| crystal | symmetry | system | functional | remark | result | experiment |
|---|---|---|---|---|---|---|
| V<sub>7</sub>Ti<sub>5</sub> | P-3m1, #164 | - | SG4 | - | electronic density of states near the Fermi level (within about 0.4 eV) 1.966 states/eV per atom | - |
| Sr<sub>4</sub>Sb<sub>2</sub>N | I4/mmm, #139 | (100) facet, 5.0 Å thin film | PET-OMat-S (machine-learned potential) | - | specific surface energy 0.52 J/m2 | - |
| Pd<sub>3</sub>Mg<sub>4</sub> | R-3, #148 | Cu at the Pd position (CuPd), 1-in-12 replacement | r2SCAN | doubtful | electronic density of states near the Fermi level (within about 0.4 eV) 0.357 states/eV per atom | - |
| Pb<sub>2</sub>CaTe<sub>3</sub> | P-3m1, #164 | (11-20) facet, 11.3 Å thin film | LDA | - | E<sub>vac</sub> − E<sub>VBM</sub> 4.77 eV | - |
| Bi<sub>2</sub>RuZr<sub>6</sub> | P31m, #157 | Sc at the Zr position (ScZr) (13-fold site), 1-in-18 replacement | PBEsol | - | electronic density of states near the Fermi level (within about 0.4 eV) 0.934 states/eV per atom | - |
| IrBaSbO<sub>6</sub> | P312, #149 | - | PBEsol+SOC | - | total magnetic moment per atom 0.17 Bohr magnetons per atom | - |
| zinc telluride | P6<sub>4</sub>22, #181 | - | PBEsol | - | volume 25.1 Å^3/atom | ZnTe (F-43m): volume 28.22 Å³/atom (diffraction) |
| PtIr<sub>5</sub> | Cmmm, #65 | - | PBEsol | - | Debye temperature Θ<sub>D</sub> from the average sound velocity 415.6 K | - |
| Fe<sub>2</sub>Sr<sub>2</sub>BaSi<sub>4</sub>O<sub>14</sub> | C2, #5 | - | r2SCAN | - | total magnetic moment per atom 0.43 Bohr magnetons per atom | - |
| ordered Zr<sub>0.5</sub>Ti<sub>0.5</sub>O<sub>2</sub> | P2<sub>1</sub>, #4 | (001) facet, 5.1 Å thin film | r2SCAN | - | specific surface energy 2.43 J/m2 | - |
| AlZn<sub>2</sub>Y<sub>2</sub> | P4/mbm, #127 | (100) facet, 10.4 Å thin film | WC | - | WF 2.31 eV | - |
| La<sub>3</sub>NPBi | P2<sub>1</sub>/m, #11 | (010) facet, 8.6 Å thin film | optPBE-vdW | - | electron affinity χ 2.75 eV | - |
| NiO2 | R-3m | sheet, 2 layers | HSE06+D3 | - | computed direct band gap 3.027 eV | - |
| BiLaKCsSe<sub>4</sub> | P2/m, #10 | - | PBEsol | - | volume 32.8 Å^3/atom | - |
| B2 ruthenium monoaluminide | - | Gd at the Ru position (GdRu), 25% Gd-doped | r2SCAN+SOC | - | electronic density of states near the Fermi level (within about 0.4 eV) 0.480 states/eV per atom; total magnetization of the cell 7.567 Bohr magnetons; largest local spin magnetic moment μ<sub>spin</sub> 6.890 Bohr magnetons; largest magnitude of the atomic orbital moment μ<sub>L</sub> 0.014 Bohr magnetons | - |
| NbMoVS<sub>6</sub> | Cm, #8 | - | r2SCAN | - | electronic density of states near the Fermi level (within about 0.2 eV) 0.354 states/eV per atom | - |
| Mg2RhAu | P4/mmm | neutral Mg-on-Rh antisite, 32-atom cell, from the pure elements | PET-OMAD-S (machine-learned potential) | - | formation energy 1.05 eV | - |
| Al<sub>3</sub>NiCuIrY<sub>3</sub> | P-6, #174 | - | SCAN | - | electronic density of states near the Fermi level (within about 0.4 eV) 0.746 states/eV per atom | - |
| aluminium monoxycarbide | I-42d, #122 | (110) facet, 4.7 Å thin film | HSE06 | - | computed direct band gap 1.707 eV | - |
| Ni3In | I4/mmm | (100) surface, 7.5 Å film | BEEF-vdW | - | electronic density of states near the Fermi level (within about 0.2 eV) 1.341 states/eV per atom | - |
| Zr3Ta2WC6 | P1 | neutral C interstitial, 36-atom cell | r2SCAN | - | electronic density of states near the Fermi level (within about 0.4 eV) 0.270 states/eV per atom | - |
| ordered Mg<sub>0.4</sub>Zn<sub>0.6</sub>O | Cm, #8 | Mn at the Zn position (MnZn) (site 1 of 2), 1-in-9 replacement | r2SCAN | - | substitution energy -0.44 eV | - |
| ZnLaAsN | P6<sub>3</sub>mc, #186 | - | PET-OMAD-S (machine-learned potential) | without LO-TO splitting | highest phonon wavenumber at q = 0 (without LO–TO splitting) 537 1/cm | - |
| WIr<sub>3</sub>ZrHf | R3m, #160 | - | RPA@r2SCAN | doubtful: the cell and its end members may not have kept one structure | ΔH<sub>mix</sub> relative to HfZrW<sub>4</sub> (F-43m) and HfZrIr<sub>4</sub> (F-43m) -109.4 meV atom⁻¹ | - |